First-principles data

PBE0 gives ceria (CeO2) [Fm-3m] a cell volume per atom of 13.1 Å³ per atom. As measured, it has a volume of 13.19 Å³/atom (295 K, diffraction).
r2SCANh predicts that perovskite potassium copper trifluoride [No. 140] has a cell volume per atom of 13.3 Å³ per atom. As measured, it has a volume of 13.48 Å³/atom (diffraction).
r2SCAN-L predicts that rocksalt zirconium mononitride [No. 225] has a cell volume per atom of 12.1 Å³ per atom. In the lab, it shows a volume of 11.99 Å³/atom (diffraction).
revPBE+D3 predicts that AlVTe2O8 [No. 14] has a cell volume per atom of 12.9 Å³ per atom. Measurements on it find a volume of 13.05 Å³/atom (298 K, diffraction).
PBE+D3 predicts that barium iridium trioxide [No. 221] has a cell volume per atom of 13.1 Å³ per atom. In experiments on it, the volume is 13.79 Å³/atom (diffraction).
r2SCAN0 predicts that trigonal elemental selenium [No. 154] has a cell volume per atom of 30.9 Å³ per atom. Experimentally, it has a volume of 27.10 Å³/atom (diffraction).
LAK gives demicheleite-(I) (bismuth sulfide iodide) [No. 62] a cell volume per atom of 34.7 Å³ per atom. In the lab, it shows a volume of 29.62 Å³/atom (diffraction).
vdW-DF2 predicts that copper(I) chromite [No. 166] has a cell volume per atom of 11.8 Å³ per atom. In experiments on it, the volume is 10.91 Å³/atom (diffraction).
r2SCAN+D4 predicts that Ce7Ni3 [No. 186] has a cell volume per atom of 24.3 Å³ per atom.
rev-vdW-DF2 gives RhSb3 [Im-3] a cell volume per atom of 25.4 Å³ per atom. Experimentally, it has a volume of 24.59 Å³/atom (diffraction).
DFT-PBEsol predicts that Pb2Nb2O3(SeO3)4 [No. 15] has a cell volume per atom of 15.6 Å³ per atom. In the lab, it shows a volume of 15.45 Å³/atom (293 K, diffraction).
MS2 predicts that ScSI [No. 59] has a cell volume per atom of 31.6 Å³ per atom.